compound & symmetry & system & theory & remark & result & measured \\
\hline
Fe$_{3}$Si & Fm$\bar{3}$m & - & r2SCAN & - & electronic density of states near the Fermi level (within about 0.2 eV) 0.719 states/eV per atom; Fermi-surface average of v$_{F}$ 4.089 10⁵ m/s; spin polarization near the Fermi level -43.01 %; maximum local spin moment 2.659 Bohr magnetons & ordered moment 1.35 μB (DO3 ordered, for Fe, polarized neutron diffraction) \\
HfZrPd2 & Pmmm & on the lattice of HfZrAu2 & HISS & - & electronic density of states near the Fermi level (within about 0.2 eV) 0.751 states/eV per atom; Fermi-surface average of v$_{F}$ 5.450 10⁵ m/s & - \\
TiSn & P6$_{3}$/mmc & lattice parameters set to TiGe values & TM & - & electronic density of states near the Fermi level (within about 0.2 eV) 0.681 states/eV per atom; Fermi-surface average of v$_{F}$ 2.930 10⁵ m/s & - \\
ordered Nb$_{0.5}$Ta$_{0.5}$SiC$_{2}$ & P3m1 & under uniaxial strain of -2.4% in the [11$\bar{2}$0] direction & HSEsol & - & electronic density of states near the Fermi level (within about 0.2 eV) 0.278 states/eV per atom; strain energy 7.672 meV per atom; longitudinal stress in uniaxial tension (+) or compression (−) -8.914 GPa & - \\
Mg2Sc2Zr & I4/mmm & - & AM05 & - & electronic density of states near the Fermi level (within about 0.2 eV) 0.937 states/eV per atom & - \\
LaRhSi & P4/nmm & lattice parameters set to CaRhSi values & PBEsol & - & electronic density of states near the Fermi level (within about 0.2 eV) 0.728 states/eV per atom & - \\
Mg$_{2}$YAs$_{2}$ & P$\bar{3}$m1 & - & HSE06 & - & electronic density of states near the Fermi level (within about 0.2 eV) 0.294 states/eV per atom; modulus of rigidity (Hill average) 40.72 GPa; Hill Young's modulus E$_{H}$ 102.2 GPa; elastic stiffness coefficient c$_{11}$ 117.0 GPa; elastic stiffness coefficient c$_{12}$ 46.98 GPa; elastic stiffness coefficient c$_{13}$ 46.63 GPa & - \\
ZnNi$_{2}$In & Pmm2 & lattice parameters set to ZnPt$_{2}$In values & LDA & - & electronic density of states near the Fermi level (within about 0.2 eV) 0.529 states/eV per atom; Fermi-surface average of v$_{F}$ 5.411 10⁵ m/s & - \\
CaCuGe & P4/nmm & - & HSEsol & - & electronic density of states near the Fermi level (within about 0.2 eV) 0.406 states/eV per atom & - \\
Ta5Ru & C2/m & +3% uniaxial strain along [010] & optB88-vdW & - & electronic density of states near the Fermi level (within about 0.2 eV) 0.687 states/eV per atom & - \\
ScCu$_{5}$ & P6/mmm & - & WC & - & electronic density of states near the Fermi level (within about 0.2 eV) 0.588 states/eV per atom & - \\
La$_{2}$AsTe & R$\bar{3}$m & biaxial ε$_{∥}$ = -1%, (11$\bar{2}$0) plane & r2SCAN & - & electronic density of states near the Fermi level (within about 0.2 eV) 0.435 states/eV per atom; Fermi-surface average of v$_{F}$ 5.475 10⁵ m/s; strain energy 2.388 meV per atom; average in-plane stress (σ$_{xx}$ + σ$_{yy}$)/2 (tensile > 0) -1.219 GPa & - \\
Pd$_{5}$Mn & Cmmm & - & HSE06 & - & electronic density of states near the Fermi level (within about 0.2 eV) 0.391 states/eV per atom; spin polarization near the Fermi level -46.59 %; maximum local spin moment 4.452 Bohr magnetons & - \\
CaMg$_{2}$Pt$_{2}$ & I4/mmm & lattice parameters set to CaMg$_{2}$Au$_{2}$ values & r2SCAN & - & electronic density of states near the Fermi level (within about 0.2 eV) 0.352 states/eV per atom; ħω_p (directional average) 5.201 eV; Drude plasma frequency for light polarized in the basal plane 4.198 eV; unscreened plasma frequency along c 6.774 eV; bulk resistivity × MFP, directional mean 15.48 10⁻¹⁶ Ω m²; ab-plane ρ × λ 23.25 10⁻¹⁶ Ω m² & - \\
TaNb$_{2}$HfN$_{4}$ & Pmm2 & - & PBEsol & - & electronic density of states near the Fermi level (within about 0.2 eV) 0.383 states/eV per atom; modulus of rigidity (Hill average) 208.5 GPa; Hill Young's modulus E$_{H}$ 513.6 GPa; Poisson's ratio (Hill) 0.231; longitudinal sound speed in the polycrystalline material 7.213 km/s; polycrystalline shear wave velocity 4.264 km/s & - \\
TaVCo$_{6}$ & Cmmm & - & AM05 & doubtful & electronic density of states near the Fermi level (within about 0.2 eV) 1.132 states/eV per atom; spin polarization near the Fermi level -45.68 %; maximum local spin moment 1.019 Bohr magnetons & - \\
W & Pm-3n & -0.5% uniaxial strain along [110] & HSEsol+SOC & - & electronic density of states near the Fermi level (within about 0.2 eV) 0.261 states/eV per atom; strain energy 0.443 meV per atom; longitudinal stress in uniaxial tension (+) or compression (−) -1.812 GPa & - \\
AgSbSn & I4mm & - & PBEsol & - & electronic density of states near the Fermi level (within about 0.2 eV) 0.423 states/eV per atom; ħω_p (directional average) 7.622 eV; Drude plasma frequency for light polarized in the basal plane 8.357 eV; unscreened plasma frequency along c 5.884 eV; bulk resistivity × MFP, directional mean 9.948 10⁻¹⁶ Ω m²; ab-plane ρ × λ 8.794 10⁻¹⁶ Ω m² & - \\
La$_{2}$YO$_{3}$ & P$\bar{3}$m1 & biaxially strained by +2.4% in the (0001) plane, cell otherwise fixed & HSE06 & - & electronic density of states near the Fermi level (within about 0.2 eV) 0.419 states/eV per atom; strain energy 15.69 meV per atom; average in-plane stress (σ$_{xx}$ + σ$_{yy}$)/2 (tensile > 0) 6.405 GPa & - \\
Lu2ZnC & P63/mmc & on the lattice of Sc2ZnC & PBEsol & - & electronic density of states near the Fermi level (within about 0.2 eV) 0.805 states/eV per atom & - \\
PdGaO2 & P63/mmc & - & r2SCAN & - & electronic density of states near the Fermi level (within about 0.2 eV) 0.113 states/eV per atom & - \\
NbS$_{2}$ & R$\bar{3}$m & external pressure of 0.5 GPa & rVV10 & - & electronic density of states near the Fermi level (within about 0.2 eV) 0.653 states/eV per atom; Fermi-surface average of v$_{F}$ 4.083 10⁵ m/s & - \\
TaV$_{4}$CN$_{4}$ & P3m1 & - & WC & - & electronic density of states near the Fermi level (within about 0.2 eV) 0.431 states/eV per atom & - \\
TiNbFe & Imma & - & HISS & - & electronic density of states near the Fermi level (within about 0.2 eV) 0.596 states/eV per atom & - \\